Relaxed structures from a DFT study of I on Se's site in As2Se3 (C2/m)

They can include metastable forms and reference structures, such as a clean host or a free molecule. Learned potentials proposed many of the starting structures, and made any amorphous part.

A periodic cell (As20ISe29, charge +1), relaxed in r2SCAN+rVV10:
50
Lattice="-0.8078 0 9.4708 6.8407 -9.333 0.0162 6.8407 9.333 0.0162" pbc="T T T"
Se 5.014 -5.632 0.3
Se 5.062 -1.883 0.314
Se 11.8 0.002 0.319
Se 5.064 1.885 0.312
Se 5.015 5.636 0.299
As 9.503 -3.684 1.262
As 9.497 0.002 1.349
As 9.501 3.686 1.262
As 2.784 -2.008 1.436
As 2.784 2.009 1.436
Se 7.111 -7.463 2.747
Se 7.069 -3.73 2.721
Se 7.05 0 2.748
Se 7.066 3.731 2.719
Se 7.108 7.465 2.746
Se 3.441 -3.739 3.172
Se 10.282 -1.86 3.204
Se 3.487 -0.001 3.224
Se 10.279 1.862 3.203
Se 3.442 3.739 3.172
As 8.018 -5.577 4.099
As 8.048 -1.867 4.089
As 1.253 0 4.101
As 8.043 1.868 4.087
As 8.015 5.579 4.096
As 4.862 -5.605 5.419
As 4.861 -1.883 5.424
As 11.609 0.001 5.369
As 4.861 1.884 5.425
As 4.86 5.608 5.417
Se 9.444 -3.759 6.254
Se 2.642 -1.877 6.279
Se 9.398 0.002 6.291
Se 2.642 1.878 6.279
Se 9.445 3.762 6.254
Se 5.775 -7.467 6.736
Se 5.775 7.469 6.734
Se 5.816 -3.75 6.804
Se 5.814 3.752 6.803
Se 5.788 0 6.851
As 3.473 0 8.146
As 3.361 -3.76 8.168
As 10.167 -1.857 8.168
As 10.168 1.857 8.168
As 3.363 3.759 8.17
I 0.754 -0.001 9.051
Se 7.879 -5.585 9.21
Se 7.829 -1.863 9.164
Se 7.828 1.861 9.164
Se 7.879 5.584 9.208

A periodic cell (As20ISe29, charge -1), relaxed in r2SCAN+rVV10:
50
Lattice="-0.8078 0 9.4708 6.8407 -9.333 0.0162 6.8407 9.333 0.0162" pbc="T T T"
Se 5.086 -1.866 0.23
Se 5.052 5.649 0.23
Se 5.023 -5.628 0.251
Se 5.106 1.796 0.332
Se 11.815 0.066 0.372
As 9.574 -3.671 1.273
As 9.536 0.001 1.298
As 2.873 2.038 1.362
As 9.584 3.791 1.389
As 2.844 -2.064 1.553
Se 7.173 -3.738 2.709
Se 7.133 -7.433 2.811
Se 7.05 -0.02 2.82
Se 7.083 3.738 2.768
Se 7.132 7.468 2.805
Se 3.704 -3.748 3.004
Se 3.551 3.742 3.111
Se 10.351 -1.88 3.19
Se 3.525 -0.018 3.305
Se 10.295 1.877 3.259
As 8.133 -5.578 4.084
As 8.119 -1.875 4.094
As 8.06 1.867 4.139
As 1.284 0.031 4.157
As 7.746 5.592 4.3
As 5.375 5.592 5.201
As 4.699 -1.922 5.338
As 11.58 -0.013 5.314
As 4.696 -5.636 5.372
As 4.829 1.877 5.376
Se 2.601 1.932 6.224
Se 2.526 -1.886 6.296
Se 9.366 -0.038 6.25
Se 9.319 3.731 6.322
Se 9.309 -3.733 6.453
Se 5.746 -7.47 6.652
Se 5.702 -3.776 6.706
Se 5.82 7.471 6.683
Se 5.741 0.001 6.765
Se 5.871 3.75 6.753
As 10.127 -1.976 8.009
As 3.311 3.903 7.986
As 3.317 -3.762 8.125
As 3.505 -0.011 8.214
As 10.171 1.833 8.245
I 0.73 0.042 9.046
Se 7.909 -5.597 9.239
Se 7.85 -1.848 9.188
Se 7.857 1.834 9.193
Se 7.875 5.592 9.278

A periodic cell (As20ISe29, charge +1), relaxed in r2SCAN+rVV10 with forces of up to 0.11 eV/Å left:
50
Lattice="-0.8078 0 9.4708 6.8407 -9.333 0.0162 6.8407 9.333 0.0162" pbc="T T T"
Se 5.012 -5.632 0.331
Se 4.994 -1.909 0.301
Se 11.838 0.001 0.308
Se 4.997 1.91 0.299
Se 5.015 5.633 0.329
As 2.628 -1.954 1.116
As 2.632 1.953 1.116
As 9.493 -0.001 1.303
As 9.549 -3.712 1.391
As 9.547 3.71 1.392
Se 6.998 -7.496 2.703
Se 7.092 -0.001 2.739
Se 6.996 7.497 2.702
Se 7.06 -3.739 2.755
Se 7.058 3.737 2.757
Se 3.408 -3.711 3.149
Se 10.298 -1.887 3.207
Se 10.295 1.886 3.206
Se 3.411 3.708 3.151
I 3.632 -0.001 3.292
As 0.972 0 4.037
As 8.049 -5.606 4.085
As 8.061 -1.876 4.109
As 8.059 1.873 4.11
As 8.046 5.604 4.085
As 4.827 -5.617 5.411
As 11.658 0.001 5.437
As 4.825 5.615 5.408
As 4.998 -1.9 5.529
As 4.996 1.896 5.527
Se 9.426 -3.742 6.278
Se 2.71 -1.871 6.281
Se 9.411 0.001 6.271
Se 2.71 1.869 6.28
Se 9.426 3.744 6.277
Se 5.773 -7.466 6.786
Se 5.772 7.466 6.784
Se 5.818 -3.811 6.886
Se 5.901 -0.002 6.91
Se 5.817 3.808 6.883
As 3.364 -0.003 8.12
As 3.373 3.767 8.15
As 3.371 -3.771 8.152
As 10.152 -1.858 8.214
As 10.149 1.855 8.213
Se 1.014 -0.002 9.024
Se 7.844 -5.593 9.144
Se 7.842 5.59 9.143
Se 7.825 -1.865 9.212
Se 7.823 1.859 9.211

A periodic cell (As20ISe29, charge -1), relaxed in r2SCAN+rVV10 with forces of up to 0.15 eV/Å left:
50
Lattice="-0.8078 0 9.4708 6.8407 -9.333 0.0162 6.8407 9.333 0.0162" pbc="T T T"
Se 11.912 0.018 0.219
Se 4.986 -1.871 0.281
Se 4.984 1.904 0.282
Se 5.07 -5.535 0.356
Se 5.071 5.567 0.357
As 2.648 -1.9 1.233
As 2.644 1.932 1.228
As 9.654 -3.706 1.336
As 9.616 0.017 1.326
As 9.651 3.739 1.335
Se 6.947 -7.417 2.684
Se 6.953 7.449 2.685
Se 7.118 -3.672 2.819
Se 7.265 0.015 2.759
Se 7.118 3.705 2.821
Se 3.443 -3.683 3.229
Se 10.443 -1.88 3.228
I 3.745 0.018 3.185
Se 10.442 1.911 3.233
Se 3.44 3.714 3.233
As 8.037 -5.596 4.089
As 8.206 -1.843 4.148
As 8.204 1.875 4.148
As 8.041 5.628 4.091
As 0.533 0.017 4.166
As 11.888 0.015 5.156
As 4.781 -5.596 5.375
As 4.784 5.625 5.375
As 4.81 -1.881 5.493
As 4.808 1.912 5.492
Se 9.382 -3.715 6.264
Se 2.564 -1.857 6.337
Se 2.564 1.889 6.338
Se 9.378 3.748 6.264
Se 9.175 0.014 6.535
Se 5.776 -7.479 6.667
Se 5.779 7.51 6.667
Se 5.787 -3.783 6.84
Se 5.735 0.017 6.841
Se 5.789 3.815 6.838
As 10.122 -1.73 8.05
As 10.119 1.761 8.049
As 3.285 0.016 8.097
As 3.415 -3.752 8.212
As 3.415 3.783 8.212
Se 0.958 0.016 9.134
Se 7.879 -5.541 9.208
Se 7.879 5.57 9.211
Se 7.883 -1.849 9.272
Se 7.88 1.879 9.271

A periodic cell (As20ISe29, atomic moments summing to 0.6 μB), relaxed in r2SCAN+rVV10 with forces of up to 0.11 eV/Å left:
50
Lattice="-0.8078 0 9.4708 6.8407 -9.333 0.0162 6.8407 9.333 0.0162" pbc="T T T"
Se 11.886 0 0.244
Se 5.017 -5.625 0.308
Se 4.998 -1.915 0.316
Se 5 1.914 0.315
Se 5.024 5.625 0.304
As 2.649 -1.931 1.212
As 2.652 1.926 1.211
As 9.544 -0.001 1.341
As 9.578 -3.716 1.351
As 9.574 3.717 1.357
Se 6.948 -7.459 2.686
Se 6.947 7.46 2.685
Se 7.089 -3.714 2.791
Se 7.208 -0.001 2.771
Se 7.078 3.708 2.792
Se 3.413 -3.693 3.178
Se 10.382 -1.884 3.225
I 3.677 -0.005 3.249
Se 10.38 1.882 3.226
Se 3.417 3.692 3.182
As 8.034 -5.595 4.081
As 0.566 0 4.143
As 8.03 5.588 4.075
As 8.162 -1.87 4.158
As 8.159 1.866 4.158
As 11.696 0 5.341
As 4.8 -5.587 5.382
As 4.798 5.585 5.38
As 4.928 -1.885 5.485
As 4.923 1.879 5.48
Se 9.404 -3.753 6.257
Se 2.659 -1.855 6.309
Se 9.311 0 6.343
Se 2.658 1.851 6.311
Se 9.405 3.753 6.256
Se 5.76 -7.473 6.714
Se 5.761 7.473 6.714
Se 5.859 -0.002 6.843
Se 5.792 3.788 6.844
Se 5.794 -3.792 6.851
As 3.343 -0.004 8.138
As 3.363 -3.729 8.163
As 10.153 -1.821 8.159
As 10.146 1.816 8.157
As 3.365 3.726 8.161
Se 1.02 -0.001 9.083
Se 7.858 -5.581 9.181
Se 7.852 -1.86 9.235
Se 7.849 1.854 9.234
Se 7.856 5.576 9.18

A periodic cell (As20ISe29, charge +1), relaxed in r2SCAN+rVV10 with forces of up to 0.12 eV/Å left:
50
Lattice="-0.8078 0 9.4708 6.8407 -9.333 0.0162 6.8407 9.333 0.0162" pbc="T T T"
Se 5.035 -5.603 0.299
Se 5.021 -1.881 0.3
Se 5.023 1.878 0.296
Se 5.04 5.602 0.298
Se 11.898 0.002 0.38
As 9.529 -3.658 1.239
As 9.522 3.658 1.24
As 2.713 -1.872 1.305
As 2.712 1.868 1.299
As 9.583 0.001 1.421
Se 7.104 -0.003 2.72
Se 7.104 3.749 2.747
Se 7.101 -7.44 2.765
Se 7.109 -3.753 2.751
Se 7.1 7.438 2.766
Se 10.303 -1.849 3.205
Se 3.453 -0.003 3.205
Se 10.297 1.847 3.206
Se 3.489 -3.762 3.333
Se 3.492 3.761 3.34
As 8.07 -1.86 4.1
As 1.213 -0.002 4.102
As 8.064 1.856 4.098
As 8.021 -5.595 4.16
As 8.023 5.591 4.156
As 4.55 -2.154 5.095
As 4.545 2.159 5.085
As 4.794 -5.712 5.415
As 4.796 5.711 5.413
As 11.752 0 5.496
Se 9.397 -3.674 6.34
Se 2.498 -1.897 6.284
Se 9.489 -0.002 6.319
Se 2.499 1.894 6.285
Se 9.394 3.674 6.339
Se 5.729 -3.791 6.604
Se 5.731 3.788 6.6
I 5.998 -0.012 6.742
Se 5.811 -7.484 6.876
Se 5.812 7.484 6.876
As 3.336 -3.772 8.133
As 3.34 3.765 8.13
As 10.23 -1.838 8.217
As 3.404 -0.005 8.196
As 10.228 1.834 8.218
Se 7.871 -5.59 9.174
Se 7.864 -1.882 9.229
Se 1.062 -0.001 9.211
Se 7.864 1.875 9.228
Se 7.866 5.585 9.175

A periodic cell (As20ISe29, charge -1), relaxed in r2SCAN+rVV10 with forces of up to 0.13 eV/Å left:
50
Lattice="-0.8078 0 9.4708 6.8407 -9.333 0.0162 6.8407 9.333 0.0162" pbc="T T T"
Se 5.053 5.585 0.198
Se 5.005 -5.586 0.285
Se 5.038 -1.908 0.256
Se 5.001 1.782 0.322
Se 11.931 0.058 0.407
As 2.696 1.844 1.198
As 9.57 -3.662 1.252
As 9.5 3.672 1.281
As 9.65 -0.02 1.399
As 2.823 -2.007 1.499
Se 7.234 -3.771 2.755
Se 7.112 -0.052 2.761
Se 7.02 3.716 2.767
Se 7.104 7.452 2.781
Se 7.097 -7.406 2.864
Se 3.738 -3.745 3.129
Se 10.394 -1.858 3.178
Se 3.453 -0.02 3.249
Se 10.273 1.869 3.255
Se 3.59 3.75 3.308
As 8.154 -1.877 4.099
As 8.03 1.839 4.109
As 8.148 -5.608 4.19
As 1.229 0.021 4.151
As 7.674 5.603 4.295
As 4.392 -2.196 4.977
As 4.551 2.152 5.067
As 5.278 5.695 5.185
As 4.681 -5.712 5.409
As 11.709 -0.001 5.457
Se 2.377 -1.944 6.249
Se 2.485 1.899 6.215
Se 9.45 -0.029 6.272
Se 9.298 3.658 6.35
Se 5.632 -3.776 6.528
Se 9.206 -3.682 6.499
Se 5.732 3.781 6.585
I 5.985 0.015 6.726
Se 5.784 -7.497 6.827
Se 5.818 7.483 6.816
As 10.146 -1.985 8.042
As 3.229 3.887 7.98
As 3.263 -3.78 8.065
As 3.387 -0.035 8.284
As 10.251 1.813 8.297
Se 7.835 -5.589 9.206
Se 1.044 0.026 9.203
Se 7.851 -1.877 9.285
Se 7.866 1.849 9.267
Se 7.843 5.58 9.25

A periodic cell (As40ISe59, charge +1), relaxed in r2SCAN+rVV10:
100
Lattice="-13.6814 0 -0.0324 -6.0329 9.333 -9.487 -6.0329 -9.333 -9.487" pbc="T T T"
Se -13.86 0 -18.641
As -16.194 0.002 -17.649
Se -11.821 -1.864 -16.217
Se -18.662 0.001 -16.231
Se -11.819 1.865 -16.218
Se -15.423 -1.868 -15.789
Se -22.262 0 -15.811
Se -15.425 1.87 -15.789
As -17.662 -1.869 -14.86
As -17.662 1.87 -14.86
As -10.825 -3.729 -14.842
As -10.818 0 -14.845
As -10.824 3.73 -14.841
As -20.938 -1.913 -13.654
As -20.939 1.912 -13.657
As -14.092 -3.743 -13.593
As -14.146 -0.001 -13.641
As -14.091 3.743 -13.592
Se -16.338 -3.751 -12.686
Se -9.458 -1.871 -12.654
Se -16.364 0 -12.673
Se -9.458 1.869 -12.655
Se -16.338 3.75 -12.687
Se -9.488 -5.608 -12.648
Se -9.489 5.607 -12.647
Se -19.925 -3.762 -12.271
Se -13.115 -1.883 -12.27
Se -13.114 1.881 -12.269
Se -19.925 3.76 -12.273
Se -13.085 -5.599 -12.207
Se -19.967 -0.001 -12.203
Se -13.085 5.597 -12.206
As -8.686 -7.486 -10.801
As -15.548 -5.607 -10.798
As -8.691 -3.77 -10.8
As -15.574 -1.873 -10.806
As -8.549 -0.004 -10.837
As -15.575 1.869 -10.806
As -8.69 3.765 -10.8
As -15.549 5.603 -10.798
As -8.686 7.482 -10.801
I -11.308 0.002 -9.947
Se -11.041 -7.482 -9.816
Se -17.886 -5.606 -9.814
Se -11.018 -3.761 -9.793
Se -17.905 -1.886 -9.821
Se -17.906 1.887 -9.822
Se -11.018 3.762 -9.791
Se -17.887 5.607 -9.815
Se -11.041 7.483 -9.817
Se -14.674 -7.464 -9.172
Se -7.832 -5.621 -9.163
Se -14.684 -3.721 -9.182
Se -7.794 -1.889 -9.151
Se -14.743 0 -9.168
Se -7.794 1.888 -9.152
Se -14.685 3.72 -9.182
Se -7.832 5.619 -9.163
Se -14.675 7.463 -9.171
As -17.011 -7.467 -8.188
As -10.189 -5.648 -8.228
As -17.019 -3.732 -8.198
As -17.063 0.003 -8.188
As -17.02 3.737 -8.197
As -10.189 5.654 -8.227
As -17.012 7.472 -8.189
As -10.082 -1.988 -8.074
As -10.083 1.992 -8.076
Se -12.639 -5.6 -6.757
Se -12.639 5.602 -6.758
Se -5.794 -3.745 -6.733
Se -12.622 -1.875 -6.741
Se -5.829 0.001 -6.722
Se -12.622 1.875 -6.741
Se -5.795 3.748 -6.733
Se -16.225 -5.599 -6.305
Se -9.392 -3.72 -6.347
Se -16.253 -1.855 -6.334
Se -9.373 0 -6.291
Se -16.255 1.857 -6.334
Se -9.391 3.724 -6.347
Se -16.226 5.6 -6.306
As -11.653 -3.743 -5.38
As -4.806 -1.867 -5.365
As -11.613 0 -5.365
As -4.808 1.869 -5.365
As -11.653 3.744 -5.382
As -14.908 -3.713 -4.148
As -8.04 -1.856 -4.088
As -14.896 0 -4.143
As -8.04 1.855 -4.088
As -14.907 3.712 -4.148
Se -10.286 -1.865 -3.176
Se -3.451 -0.001 -3.168
Se -10.286 1.864 -3.177
Se -13.899 -1.858 -2.759
Se -13.9 1.857 -2.76
Se -7.048 -0.001 -2.713
As -9.515 -0.002 -1.304
Se -11.85 0.001 -0.32

A periodic cell (As20ISe29, charge -1), relaxed in r2SCAN+rVV10:
50
Lattice="-0.8078 0 9.4708 6.8407 -9.333 0.0162 6.8407 9.333 0.0162" pbc="T T T"
Se 5.109 -1.869 0.218
Se 5.088 5.662 0.238
Se 5.017 -5.603 0.267
Se 5.127 1.796 0.34
Se 11.827 0.087 0.397
As 9.598 -3.676 1.265
As 9.554 -0.024 1.34
As 2.872 2.058 1.371
As 9.549 3.767 1.396
As 2.841 -2.055 1.594
Se 7.205 -3.731 2.715
Se 7.164 -7.414 2.831
Se 7.07 -0.043 2.847
Se 7.124 3.748 2.833
Se 7.202 7.469 2.863
Se 3.775 -3.723 3.029
Se 3.582 3.76 3.114
Se 10.387 -1.866 3.2
Se 3.555 0.016 3.346
Se 10.313 1.868 3.282
As 8.167 -5.561 4.095
As 8.154 -1.883 4.11
As 1.315 0.051 4.204
As 8.079 1.853 4.17
As 7.894 5.595 4.388
As 5.496 5.605 5.231
As 4.623 -1.947 5.279
As 11.57 0 5.328
As 4.646 -5.632 5.376
As 4.835 1.876 5.39
Se 2.611 1.958 6.242
Se 2.469 -1.879 6.279
Se 9.359 -0.035 6.275
Se 9.267 3.726 6.329
Se 9.356 -3.72 6.45
Se 5.722 -7.449 6.669
Se 5.662 -3.773 6.688
Se 5.84 7.497 6.715
Se 5.724 0.007 6.765
Se 5.885 3.765 6.804
As 10.153 -1.966 8.021
As 3.356 3.921 7.981
As 3.317 -3.742 8.16
As 3.541 0.016 8.235
As 10.168 1.838 8.281
I 0.733 0.063 9.086
Se 7.865 -1.849 9.198
Se 7.846 1.852 9.241
Se 7.92 -5.58 9.256
Se 7.862 5.62 9.341

A periodic cell (As40ISe59, charge -1), relaxed in r2SCAN+rVV10:
100
Lattice="-13.6814 0 -0.0324 -6.0329 9.333 -9.487 -6.0329 -9.333 -9.487" pbc="T T T"
Se -13.876 0.087 -18.652
As -16.205 0.049 -17.721
Se -11.829 -1.853 -16.216
Se -18.671 0.031 -16.214
Se -11.834 1.895 -16.224
Se -15.436 -1.884 -15.768
Se -22.278 0.017 -15.831
Se -15.418 1.896 -15.74
As -17.67 -1.855 -14.88
As -10.824 0.021 -14.855
As -10.8 3.737 -14.886
As -10.802 -3.716 -14.827
As -17.652 1.89 -14.845
As -20.987 -1.888 -13.694
As -14.175 0.004 -13.687
As -21.004 1.941 -13.715
As -14.101 -3.74 -13.616
As -14.156 3.752 -13.61
Se -9.523 1.932 -12.764
Se -9.542 -5.599 -12.726
Se -16.333 -3.747 -12.657
Se -9.504 -1.854 -12.73
Se -16.371 0 -12.685
Se -16.377 3.754 -12.647
Se -9.649 5.639 -12.54
Se -19.966 -3.754 -12.336
Se -13.112 -1.886 -12.319
Se -20.003 0.048 -12.262
Se -13.142 1.9 -12.326
Se -19.948 3.778 -12.305
Se -13.093 -5.597 -12.231
Se -13.166 5.604 -12.193
As -8.816 3.919 -11.003
As -8.803 7.393 -10.981
As -8.721 -3.735 -10.854
As -15.54 -5.578 -10.819
As -15.569 -1.891 -10.812
As -8.513 0.024 -10.782
As -15.611 1.888 -10.834
As -15.547 5.61 -10.829
As -8.703 -7.486 -10.747
I -11.341 0.015 -9.992
Se -17.894 -5.607 -9.853
Se -17.907 -1.888 -9.877
Se -17.926 1.898 -9.866
Se -11.053 -7.505 -9.806
Se -11.016 -3.749 -9.752
Se -11.081 3.754 -9.763
Se -17.932 5.619 -9.816
Se -11.098 7.52 -9.79
Se -7.813 -5.59 -9.258
Se -7.76 -1.858 -9.296
Se -7.89 5.64 -9.257
Se -14.685 -7.467 -9.18
Se -14.669 -3.724 -9.214
Se -14.758 0.006 -9.162
Se -7.799 1.828 -9.157
Se -14.713 3.736 -9.195
Se -14.701 7.48 -9.188
As -10.208 5.673 -8.268
As -17.013 -7.44 -8.211
As -17.059 -3.729 -8.21
As -17.058 -0.011 -8.213
As -10.083 2.011 -8.165
As -17.064 3.758 -8.23
As -17.055 7.472 -8.214
As -10.1 -5.508 -8.098
As -10.069 -2.045 -7.987
Se -12.642 -5.589 -6.759
Se -5.755 -3.735 -6.822
Se -12.618 -1.869 -6.758
Se -12.664 5.61 -6.769
Se -5.855 -0.004 -6.724
Se -12.636 1.872 -6.738
Se -5.807 3.755 -6.722
Se -9.219 -3.725 -6.508
Se -16.222 -5.568 -6.38
Se -16.27 -1.854 -6.409
Se -16.275 1.851 -6.366
Se -9.41 3.715 -6.388
Se -16.234 5.605 -6.357
Se -9.382 -0.014 -6.234
As -4.81 -1.847 -5.415
As -4.811 1.88 -5.37
As -11.667 3.742 -5.426
As -11.608 0.019 -5.342
As -12.068 -3.72 -5.214
As -14.44 -3.693 -4.35
As -14.936 0.004 -4.187
As -14.968 3.709 -4.19
As -8.117 -1.848 -4.108
As -8.074 1.85 -4.118
Se -3.492 -0.017 -3.257
Se -10.336 -1.863 -3.161
Se -10.307 1.879 -3.199
Se -13.909 -1.842 -2.783
Se -7.078 0 -2.758
Se -13.934 1.851 -2.816
As -9.542 0.003 -1.32
Se -11.872 0.013 -0.344

A periodic cell (As40ISe59, charge -1), relaxed in r2SCAN+rVV10:
100
Lattice="-13.6814 0 -0.0324 -6.0329 9.333 -9.487 -6.0329 -9.333 -9.487" pbc="T T T"
Se -13.854 0.066 -18.64
As -16.176 0.037 -17.699
Se -11.81 -1.857 -16.203
Se -18.651 0.019 -16.183
Se -11.804 1.892 -16.202
Se -22.259 0.009 -15.796
Se -15.396 -1.88 -15.725
Se -15.399 1.903 -15.721
As -10.779 3.739 -14.857
As -10.802 -3.721 -14.819
As -17.632 -1.86 -14.843
As -10.803 0.018 -14.826
As -17.635 1.885 -14.827
As -20.985 -1.897 -13.699
As -14.185 -0.001 -13.692
As -21.022 1.926 -13.742
As -14.094 -3.744 -13.609
As -14.15 3.751 -13.6
Se -9.526 1.925 -12.759
Se -9.518 -5.616 -12.697
Se -16.322 -3.766 -12.653
Se -9.495 -1.872 -12.72
Se -16.372 -0.001 -12.68
Se -16.372 3.766 -12.63
Se -9.636 5.642 -12.52
Se -19.962 -3.762 -12.322
Se -13.112 -1.884 -12.311
Se -20.005 0.032 -12.269
Se -13.14 1.908 -12.314
Se -19.956 3.778 -12.303
Se -13.08 -5.606 -12.208
Se -13.153 5.595 -12.174
As -8.781 3.915 -11.004
As -8.779 7.393 -10.958
As -15.514 -5.599 -10.797
As -8.71 -3.754 -10.829
As -15.55 -1.891 -10.808
As -8.495 0.011 -10.781
As -15.593 1.897 -10.829
As -15.534 5.612 -10.807
As -8.696 -7.492 -10.74
I -11.325 0.02 -9.985
Se -17.895 -1.899 -9.868
Se -17.922 1.895 -9.858
Se -11.033 -7.521 -9.785
Se -17.872 -5.623 -9.828
Se -17.923 5.627 -9.8
Se -11.071 7.504 -9.764
Se -11.011 -3.758 -9.738
Se -11.064 3.762 -9.726
Se -7.75 -1.854 -9.28
Se -7.855 5.621 -9.263
Se -14.653 -7.463 -9.159
Se -7.796 -5.597 -9.24
Se -14.652 -3.716 -9.206
Se -14.746 0.011 -9.162
Se -7.78 1.829 -9.166
Se -14.7 3.721 -9.178
Se -14.678 7.467 -9.158
As -10.182 5.648 -8.254
As -16.989 -7.442 -8.196
As -17.04 -3.721 -8.205
As -17.054 -0.01 -8.218
As -10.057 2.002 -8.155
As -17.055 3.74 -8.22
As -17.039 7.455 -8.202
As -10.089 -5.501 -8.085
As -10.059 -2.038 -7.976
Se -5.735 -3.74 -6.806
Se -12.61 -1.871 -6.755
Se -12.621 -5.59 -6.746
Se -5.844 -0.01 -6.725
Se -12.615 1.865 -6.73
Se -5.798 3.747 -6.731
Se -12.622 5.599 -6.741
Se -9.209 -3.72 -6.499
Se -16.202 -5.568 -6.357
Se -16.255 -1.849 -6.402
Se -16.279 1.847 -6.369
Se -9.375 3.697 -6.37
Se -16.233 5.587 -6.344
Se -9.367 -0.03 -6.226
As -4.795 -1.853 -5.411
As -4.818 1.871 -5.375
As -11.63 3.729 -5.407
As -11.602 0.012 -5.344
As -12.062 -3.719 -5.202
As -14.442 -3.689 -4.343
As -14.917 0.005 -4.169
As -14.942 3.697 -4.165
As -8.092 -1.858 -4.084
As -8.041 1.841 -4.091
Se -3.472 -0.018 -3.242
Se -10.276 1.863 -3.174
Se -10.31 -1.865 -3.134
Se -13.894 -1.841 -2.777
Se -13.91 1.847 -2.794
Se -7.049 -0.017 -2.736
As -9.521 -0.011 -1.293
Se -11.852 0.009 -0.326

A periodic cell (As20ISe29, charge -1), relaxed in r2SCAN+rVV10 with forces of up to 0.15 eV/Å left:
50
Lattice="-0.8078 0 9.4708 6.8407 -9.333 0.0162 6.8407 9.333 0.0162" pbc="T T T"
Se 5.055 -5.669 0.183
Se 5.562 -2.209 0.313
Se 11.714 0.035 0.348
Se 4.961 5.654 0.321
Se 4.862 1.78 0.369
As 3.294 -1.758 1.079
As 9.408 0.084 1.249
As 9.446 -3.642 1.277
As 9.55 3.854 1.268
As 2.661 2.07 1.51
Se 7.111 3.838 2.637
Se 6.952 0.054 2.722
Se 7.201 7.551 2.697
Se 7.028 -3.759 2.795
Se 7.074 -7.42 2.903
Se 3.431 3.794 3.11
Se 3.518 -3.712 3.222
Se 10.192 -1.827 3.193
Se 10.23 1.868 3.162
Se 3.535 0.131 3.328
As 7.975 1.946 4.004
As 7.954 -1.832 4.073
As 1.261 -0.023 4.133
As 8.117 5.727 4.082
As 8.115 -5.586 4.284
As 4.614 -5.528 5.134
As 11.563 0.018 5.274
As 4.809 -1.745 5.393
As 4.799 1.855 5.409
As 4.892 5.591 5.433
Se 2.574 -1.881 6.238
Se 9.354 -0.008 6.23
Se 9.453 -3.729 6.27
Se 2.557 1.902 6.276
Se 9.335 3.784 6.3
Se 5.653 -7.4 6.554
Se 5.8 -3.773 6.574
Se 5.804 7.484 6.669
Se 5.769 0.059 6.769
Se 5.775 3.773 6.854
As 10.126 1.906 8.04
As 3.581 -3.764 8.099
As 3.269 3.722 8.114
As 10.199 -1.822 8.207
As 3 -0.181 8.608
I 0.352 0.374 8.835
Se 7.854 -1.823 9.059
Se 7.793 1.966 9.133
Se 7.813 -5.539 9.227
Se 8.07 5.806 9.184

A periodic cell (As20ISe29, charge +1), relaxed in HSE06:
50
Lattice="-0.8078 0 9.4708 6.8407 -9.333 0.0162 6.8407 9.333 0.0162" pbc="T T T"
Se 4.993 -5.636 0.267
Se 5.031 -1.883 0.299
Se 11.793 0.002 0.29
Se 5.031 1.887 0.297
Se 4.994 5.639 0.266
As 9.522 -3.679 1.254
As 9.521 3.681 1.254
As 2.797 -2.013 1.446
As 9.524 0.003 1.361
As 2.797 2.016 1.445
Se 7.098 -3.736 2.737
Se 7.095 3.738 2.736
Se 7.13 -7.464 2.762
Se 7.081 0.001 2.757
Se 7.128 7.465 2.761
Se 3.45 -3.724 3.17
Se 10.292 -1.859 3.205
Se 3.497 -0.001 3.213
Se 10.29 1.861 3.204
Se 3.451 3.724 3.172
As 8.047 -5.584 4.092
As 8.069 -1.868 4.081
As 1.274 0 4.088
As 8.066 1.869 4.08
As 8.044 5.586 4.09
As 4.842 -5.621 5.431
As 4.842 -1.882 5.435
As 11.585 0.001 5.372
As 4.842 1.882 5.435
As 4.84 5.623 5.43
Se 9.441 -3.75 6.263
Se 2.631 -1.867 6.286
Se 9.382 0.001 6.29
Se 2.631 1.868 6.285
Se 9.442 3.754 6.262
Se 5.75 -7.487 6.736
Se 5.749 7.488 6.735
Se 5.792 -3.757 6.783
Se 5.79 3.758 6.782
Se 5.755 0 6.857
As 3.446 -0.001 8.144
As 3.342 -3.759 8.159
As 10.153 -1.85 8.159
As 10.153 1.849 8.159
As 3.343 3.757 8.16
I 0.757 0 9.047
Se 7.901 -5.583 9.236
Se 7.852 -1.861 9.185
Se 7.851 1.859 9.185
Se 7.9 5.582 9.234

A periodic cell (As20ISe29, charge -1), relaxed in HSE06 with forces of up to 0.11 eV/Å left:
50
Lattice="-0.8078 0 9.4708 6.8407 -9.333 0.0162 6.8407 9.333 0.0162" pbc="T T T"
Se 4.993 -5.621 0.23
Se 5.051 -1.865 0.197
Se 5.052 5.648 0.19
Se 5.097 1.776 0.324
Se 11.808 0.088 0.375
As 9.603 -3.661 1.256
As 9.553 0.015 1.282
As 2.882 2.035 1.353
As 9.611 3.824 1.418
As 2.833 -2.065 1.538
Se 7.223 -3.743 2.705
Se 7.166 -7.436 2.841
Se 7.105 3.729 2.821
Se 7.164 7.464 2.844
Se 7.086 -0.027 2.856
Se 3.737 -3.741 2.967
Se 3.573 3.715 3.083
Se 10.382 -1.876 3.167
Se 3.529 -0.031 3.329
Se 10.299 1.879 3.287
As 8.182 -5.583 4.065
As 8.178 -1.881 4.08
As 1.311 0.027 4.177
As 8.084 1.853 4.162
As 7.772 5.585 4.319
As 5.392 5.592 5.156
As 11.556 -0.002 5.299
As 4.642 -5.633 5.385
As 4.673 -1.905 5.373
As 4.798 1.875 5.358
Se 9.364 -0.053 6.231
Se 2.592 1.947 6.203
Se 2.505 -1.884 6.299
Se 9.289 3.72 6.343
Se 9.275 -3.73 6.479
Se 5.711 -7.466 6.624
Se 5.792 7.465 6.636
Se 5.648 -3.781 6.723
Se 5.838 3.748 6.706
Se 5.683 0.007 6.773
As 10.124 -1.984 7.989
As 3.306 3.919 7.977
As 3.283 -3.757 8.111
As 3.476 0.004 8.239
As 10.155 1.833 8.272
I 0.718 0.038 9.051
Se 7.887 -1.847 9.206
Se 7.87 1.821 9.207
Se 7.94 -5.602 9.256
Se 7.871 5.591 9.32
